klockmannite CuSe (P63/mmc) / DFT-LDA / atomic volume: 18.8 Å³ per atom [experiment: volume = 19.31 Å³/atom (diffraction)]
L12 LaSn3, +0.75% [001] uniaxial strain / r²SCAN / atomic volume: 27.7 Å³ per atom [experiment: unstrained LaSn3 (Pm-3m): volume = 27.17 Å³/atom (diffraction)]
rhombohedral Pb2HgB2O6 (R-3m, No. 166) / r²SCAN / atomic volume: 13.4 Å³ per atom
Sn7ZnO8 (Pmm2), -0.5% biaxial strain in the (001) plane / r2SCAN+D3(BJ) / atomic volume: 17.0 Å³ per atom
Nb2W3C2N3 (P-6m2), -2% biaxial strain in the (0001) plane / r²SCAN / atomic volume: 10.3 Å³ per atom
tetragonal ordered Zn0.5Cd0.5O (P4/mmm, No. 123) / rVV10 / atomic volume: 12.2 Å³ per atom
LuCrO3 (Pnma), +3% biaxial strain in the (001) plane / PET-OMat-S (machine-learned potential) (remark: not the ground state) / atomic volume: 11.3 Å³ per atom
WMoS2Te2 (P3m1) / rev-vdW-DF2 / atomic volume: 21.5 Å³ per atom
TaNb3N4 (R-3m), at 1.5 GPa / r²SCAN / atomic volume: 10.7 Å³ per atom
orthorhombic ordered Sn0.5Ge0.5S (Cmc21, No. 36) / rev-vdW-DF2 / atomic volume: 23.2 Å³ per atom
K2CaC2O6 (R-3m) / PBE+D3 / atomic volume: 14.1 Å³ per atom [experiment: volume = 13.83 Å³/atom (diffraction)]
trigonal ZnSe2 (P-3m1, No. 164) / DFT-LDA / atomic volume: 19.7 Å³ per atom